DFT results

| crystal | symmetry | case | functional | result | experiment |
|---|---|---|---|---|---|
| intermetallic RuRhCo₆ | Pmm2 | biaxially strained by -2% in the (001) plane | PBEsol | longest Rh–neighbour distance in the first coordination sphere 2.573 angstrom; out-of-plane strain normal to (001) 1.574 % | - |
| SrVAlS4 | P4/nbm | - | PBEsol | Hill-averaged shear modulus G_H 16.24 GPa; polycrystalline Young's modulus (Hill) 42.55 GPa; elastic tensor component C11 61.36 GPa; elastic tensor component C12 19.66 GPa; elastic tensor component C13 19.70 GPa; elastic tensor component C33 104.2 GPa | - |
| intermetallic LuPt₂Al₂ | P4/nmm | - | LAK | electronic DOS in a window of about ±0.2 eV centered on the Fermi energy 0.417 states/eV per atom | - |
| intermetallic Mo₂Cu₃Ni₃ | P-6m2 | - | TPSS | theoretical band-gap energy 0.00 eV | - |
| O₆Si₂Sn | C222 | biaxially strained by +1.2% in the (001) plane | r²SCAN | average volume per atom 16.3 Å3/atom | - |
| In₂Ir₂NiSiTi₃ | Amm2 | Pm ordering, 30% unlike pairs | SevenNet-0 (machine-learned potential) | average volume per atom 16.0 Å3/atom | - |
| C₂₈H₁₈N₂O₂ | P2₁/c | at 6 GPa | MN15 | theoretical band-gap energy 2.04 eV | C28H18N2O2 (P21/c): optical gap = 1.7 eV (film, UV-vis absorption edge) |
| Ba2BiTaO6 | C2/m | +3% biaxial strain in the (010) plane | PBEsol | CBM effective mass 0.50 mₑ | - |